Crystal, Symmetry, System, Theory, Remark, ΔHf [eV atom⁻¹], measured
SnSiO3, Cmcm, -, vdW-DF, doubtful: it relaxed to a cell whose proportions differ from the given one's by over 8%, -1.92, -
orthorhombic Ge5C, "Fmmm, No. 69", -, SG4, doubtful: it includes the strain energy of another functional's geometry, 0.57, -
monoclinic lanthanum cadmium silicide (La2CdSi2), "C2/m, No. 12", -, PET-OMAD-S (machine-learned potential), -, -0.60, -
cubic NbPt2Al intermetallic, "Fm-3m, No. 225", -, r²SCAN, -, -0.68, -
hexagonal calcium copper arsenide (CaCuAs), "P-62m, No. 189", -, rMS-RPBEl, -, -0.70, -
monoclinic Ta4CoAl3 intermetallic, "Cm, No. 8", -, r²SCAN, -, -0.15, -
YNiS3, Pnma, -, r²SCAN, doubtful: it includes the strain energy of another functional's geometry, -1.28, -
trigonal hafnium tantalum aluminum carbide (Hf3TaAl2C2), "P-3m1, No. 164", P-3m1 order with 17% unlike pairs, r²SCAN, -, -0.77, -
trigonal Ga4NPAs2, "P3m1, No. 156", -, PBEsol, -, -0.18, -
cubic lanthanum gold oxide (LaAu3O4), "Pm-3n, No. 223", -, vdW-DF, -, -1.09, -
tetragonal Pt5Zn intermetallic, "P4/mmm, No. 123", -, OFR2, -, -0.19, -
orthorhombic cesium lead iodide (CsPbI3), "Cmcm, No. 63", -, MACE-MPA-0 (machine-learned potential), -, -1.19, CsPbI3 (Pnma): formation enthalpy -538.9 kJ/mol (solution calorimetry in DMSO)
tetragonal BeAg2GeS4, "I-4, No. 82", -, PET-OMat-S (machine-learned potential), -, -0.45, -
tetragonal Ba3ZnN2O, "P4/mmm, No. 123", -, r²SCAN, -, -1.25, -
monoclinic strontium gallium tantalum selenide (SrGaTaSe5), "C2/c, No. 15", -, MACE-MPA-0 (machine-learned potential), -, -0.91, -
tetragonal zirconium antimonide (Zr3Sb), "I-4, No. 82", -, r²SCAN, -, -0.58, -
rhombohedral lead mercury zinc telluride (PbHg2ZnTe4), "R3m, No. 160", -, PBEsol, -, -0.15, -
triclinic vanadium tungsten oxide (V2WO8), "P1, No. 1", -, WC, doubtful: it includes the strain energy of another functional's geometry, -2.30, -
trigonal Ga2Al2NAs3, "P3m1, No. 156", -, vdW-DF3-opt1, doubtful: it includes the strain energy of another functional's geometry, -0.37, -
orthorhombic YPd intermetallic, "Cmcm, No. 63", -, MACE-MPA-0 (machine-learned potential), -, -0.91, "YPd (phase not stated): formation enthalpy -190 kJ/mol (298 K, high temperature calorimetry)"
tetragonal Au2Bi2ZrO4Se2, "I4/mmm, No. 139", -, r²SCAN+rVV10, doubtful: it includes the strain energy of another functional's geometry, -1.44, -
orthorhombic InGaAl2N3P, "Ima2, No. 46", -, PET-OMat-S (machine-learned potential), -, -0.51, -
cubic CrCd3 intermetallic, "Pm-3m, No. 221", -, LAK, not the ground state, 0.17, -
hexagonal Ti2Se3Te, "P-6m2, No. 187", -, rev-vdW-DF2, -, -0.91, -